MnCrF5 (C2/c): theory against experiment

Volume
- lab: 12.86 Å³/atom (diffraction)
- calculated, MACE-MPA-0 (machine-learned potential): 13.61 Å³/atom
- calculated, DFT (r2SCAN): 12.83 Å³/atom
- calculated, DFT (PBE): 13.33 Å³/atom
- calculated, PBE+U: 13.65 Å³/atom
- calculated, hybrid DFT (HSE06): 13.06 Å³/atom
- calculated, r²SCAN+U: 12.93 Å³/atom
- calculated, DFT (PBEsol): 12.71 Å³/atom